First-principles data

CsGeF3 in R3m, compare: mixture; LDA; calculated band gap in LDA: 3.35 eV
Y2Pt3Si in P-1, compare: mixture; LDA; calculated band gap in LDA: 0.00 eV
Tl2Hg3Se4 in C2/c, compare: mixture; LDA; calculated band gap in LDA: 0.75 eV; vs expt.: optical gap 1.57 eV (at an unstated temperature)